First-principles data

monoclinic NiPtCo₂Si₄ (#6), -0.5% biaxial strain in the (001) plane by DFT (PBE) => near-Fermi-level density of states (DOS, window half-width ≈ 0.2 eV) 0.308 states/eV per atom, strain energy 0.607 meV per atom, average in-plane stress (σxx + σyy)/2 (tensile > 0) -1.618 GPa
AuAg2Cu2In7 (P2), -2% biaxial strain in the (001) plane by r2SCAN+D3(BJ) => calculated Eg 0.00 eV
rhombohedral Bi₂Se₃, +0.8% biaxial strain in the (0001) plane by PBE+D3(BJ) => strain component in the direction normal to (0001) -0.895 %
monoclinic AlGaInP₃ (#8), +1% uniaxial strain along [010], other dimensions held by PBE+D3 => calculated Eg 1.59 eV
rhombohedral ordered GeSe₀.₅Te₀.₅ (#166) by DFT (PBE) => calculated Eg 0.29 eV
rhombohedral Al₂Ru₄NbTi (#166), +0.5% biaxial strain in the (0001) plane by DFT (r2SCAN) => near-Fermi-level density of states (DOS, window half-width ≈ 0.2 eV) 0.537 states/eV per atom, strain energy 0.921 meV per atom, average in-plane stress (σxx + σyy)/2 (tensile > 0) 1.981 GPa
tetragonal MnCa₂Ge₂O₈ (#100) by PBE+U => mean atomic volume 14.2 Å³ per atom
YSc3AlN5 (R3m) by DFT (LDA) => mean atomic volume 10.9 Å³ per atom
white tin (Sn), +1% biaxial strain in the (001) plane by PW91 => frequency of the lowest Γ-point optical mode (negative values denote imaginary frequencies) 36.24 1/cm
tetragonal V₂S₅ (#139), at 1.5 GPa by PET-OMat-S (machine-learned potential) => mean atomic volume 28.7 Å³ per atom
cubic GeTe (#225) by DFT (LDA) => mean atomic volume 25.2 Å³ per atom [expt.: volume 27.27 Å³/atom (diffraction)]
3C-GeC by hybrid DFT (HSE06) => calculated direct band gap 4.560 eV
rhombohedral RuLaSr₂O₆ (#148) by DFT (PBE) => ΔEf -2.40 eV atom⁻¹
orthorhombic Co₄La₃Si₄ (#71) by DFT (PBE) => mean atomic volume 18.2 Å³ per atom
hexagonal TaFeS₄ (#187) by DFT (LDA) => near-Fermi-level density of states (DOS, window half-width ≈ 0.2 eV) 0.670 states/eV per atom, spin polarization near the Fermi level -14.13 %, maximum site-projected spin moment 1.310 Bohr magnetons
AlGaMgO4 (R3m) by MACE-MPA-0 (machine-learned potential) => ΔEf -2.51 eV atom⁻¹
orthorhombic HInO₂ (#31), -3.6% biaxial strain in the (001) plane by DFT (PBE) => electron band mass 0.24 m0
monoclinic Ni₅Pd₂ (#12), spins ferromagnetic by DFT (r2SCAN) => magnetic moment per atom 0.64 μB/atom
cubic SnBaO₃, -1% uniaxial strain along [001] by CHGNet 0.3.0+D3(BJ) (machine-learned potential) => strain energy 0.958 meV per atom, uniaxial stress (tension positive) -2.171 GPa
trigonal Na₃Cl₂I (#164), +0.8% biaxial strain in the (0001) plane by DFT (PBEsol) => calculated Eg 2.90 eV
tetragonal Al₃Ru₃Ti₂ (#115), -1.6% biaxial strain in the (100) plane by PET-OMat-S (machine-learned potential) => mean atomic volume 14.5 Å³ per atom
orthorhombic MoNb (#65), +3% biaxial strain in the (100) plane, other dimensions held by SCAN => near-Fermi-level density of states (DOS, window half-width ≈ 0.2 eV) 0.678 states/eV per atom, mean Fermi speed 6.985 10⁵ m/s, strain energy 44.94 meV per atom, average in-plane stress (σxx + σyy)/2 (tensile > 0) 13.68 GPa
rhombohedral InHg₂AgY₄ (#166), +2.25% shear strain between [0001] and [11-20] by DFT (r2SCAN) => nearest-neighbor distance averaged over all atoms 3.146 Å, minimum distance from Ag to its nearest neighbors 3.144 Å, longest Ag bond length in the first coordination shell 3.205 Å
Ge3Si3N8 (C2) by DFT (PBE) => electron band mass 0.40 m0
cubic TiPbO₃ (#221) by DFT (LDA) => mean atomic volume 11.8 Å³ per atom [expt.: TiPbO3 (P4mm): volume 12.66 Å³/atom (90 K, diffraction)]
trigonal ZnSiN₂ (#156), +1% uniaxial strain along [0001] by DFT (PBE) => avg. transverse strain εT -0.180 %
rhombohedral AlIn₄P₃As₂ (#160), -2.4% biaxial strain in the (0001) plane, other dimensions held by MACE-MPA-0 (machine-learned potential) => strain energy 15.68 meV per atom, average in-plane stress (σxx + σyy)/2 (tensile > 0) -4.153 GPa
hexagonal NbNaO₂ (#194) by MACE-MPA-0 (machine-learned potential) => E − E(P3m1) -426.5 meV per atom
CuBiS2 (P3m1), at 4 GPa by PET-MAD-S 1.6 (machine-learned potential) => mean atomic volume 21.9 Å³ per atom [expt.: CuBiS2 (Pnma) at ambient pressure: volume 21.81 Å³/atom (diffraction)]
monoclinic ordered WS₁.₂₅Se₀.₇₅ (#6), -1% biaxial strain in the (001) plane by GW (G₀W₀@PBE) => calculated Eg 1.23 eV
monoclinic ordered In₀.₇₅Al₀.₂₅P (#6), on the lattice of In3AlAs4 by DFT (r2SCAN) => electron band mass 0.08 m0
orthorhombic ordered Hf₀.₂₅Ti₀.₇₅O₂ (#65), +3% biaxial strain in the (100) plane, other dimensions held by DFT (PBEsol) => electron band mass 1.08 m0